Computed values

[hybrid DFT (HSE06)] NaCaCdSb in F-43m: theoretical band gap = 0.26 eV
[hybrid DFT (HSE06)] MgV2O6 in No. 12, uniaxial [100] strain of -2.4% (remark: doubtful: a label or description may not fit the structure that was computed): theoretical band gap = 4.22 eV
[hybrid DFT (HSE06)] Pt2CoAl3 in No. 123, uniaxial [110] strain of -0.75%: theoretical band gap = 0.00 eV
[DFT (PBEsol)] Pt3IrSi2 in No. 115: theoretical band gap = 0.00 eV
[DFT (PBEsol)] chalcopyrite CuAlS2 in I-42d, +3% biaxial strain in the (110) plane: theoretical band gap = 1.50 eV [experimental value: unstrained CuAlS2 (chalcopyrite, I-42d): band gap 3.46 eV]
[GW (G0W0 from r2SCAN)] Ca3N2 in No. 164: theoretical band gap = 2.71 eV [experimental value: Ca3N2 (α, anti-bixbyite, Ia-3): band gap 1.55 eV]
[DFT (PBEsol)] Mg5HgS2Se2Te2 in No. 1: theoretical band gap = 1.30 eV
[vdW-DF3-opt1] MgHfIrIn in No. 216: theoretical band gap = 0.70 eV
[hybrid DFT (HSE06)] LaTaO4 in Cmc21, -3.6% biaxial strain in the (010) plane: theoretical band gap = 5.19 eV
[GW (G0W0 from HSE06)] chalcopyrite AgGaSe2, uniaxial [110] strain of +2.4%: theoretical band gap = 1.69 eV [experimental value: unstrained AgGaSe2 (I-42d): band gap 1.7 eV (optical absorption edge)]
[HISS] TiWSi2O8 in Imm2: theoretical band gap = 2.96 eV
[r2SCAN+rVV10] Fe2RuCo3Ga6 in No. 12 (remark: doubtful): theoretical band gap = 0.00 eV
[DFT-LDA] Mg3ZnO4 in No. 123, uniaxial [100] strain of -4.5%: theoretical band gap = 2.74 eV
[HISS] Al5As2Sb3 in No. 160, at the lattice parameters of Ga5As2Sb3: theoretical band gap = 1.55 eV
[optB88-vdW] HfSnSe2Te2 in Pm: theoretical band gap = 0.00 eV
[hybrid DFT (HSE06)] K3OI in No. 123: theoretical band gap = 2.25 eV
[HISS] CoFe8 in No. 139: theoretical band gap = 0.00 eV
[revPBE0] Mg4Zn3O7 in No. 139: theoretical band gap = 4.42 eV
[TASK] VZr2S3Se3 in No. 156: theoretical band gap = 0.00 eV
[hybrid DFT (HSE06)] Be2SeTe in No. 122, +1.5% (100) biaxial strain: theoretical band gap = 2.87 eV
[AM05] Pt3Cu in No. 123: theoretical band gap = 0.00 eV
[HISS] HfZrMo2Ge2 in No. 107: theoretical band gap = 0.00 eV
[DFT (PBEsol)] MgHfAu2Si2 in No. 187: theoretical band gap = 0.00 eV
[rev-vdW-DF2] CsCdTlCl6 in P312, -1.5% biaxial strain in the (0001) plane: theoretical band gap = 2.21 eV
[HSE12s] L12 Ni3Fe in No. 221, +2.4% (001) biaxial strain: theoretical band gap = 0.00 eV
[optB88-vdW] antifluorite Na2Se in Fm-3m: theoretical band gap = 2.07 eV
[DFT (r2SCAN)] Ba4PdP in No. 10: theoretical band gap = 0.00 eV
[DFT (PBEsol)] LiRuF6 in No. 149, +1.2% (0001) biaxial strain: theoretical band gap = 1.00 eV
[revPBE0+SOC] NaSc2BiO6 in No. 146, at 8 GPa: theoretical band gap = 4.44 eV
[hybrid DFT (HSE06)] TeO3 in R-3c, -1% biaxial strain in the (0001) plane: theoretical band gap = 3.06 eV [experimental value: unstrained TeO3 (VF3-type rhombohedral (phase I, beta-TeO3), R-3c): band gap 3.25 eV (powder)]
[DFT (r2SCAN)] CaLa2Ru in No. 123: theoretical band gap = 0.00 eV
[GW (G0W0 from r2SCAN)] NaH4WNS4 in No. 82: theoretical band gap = 3.69 eV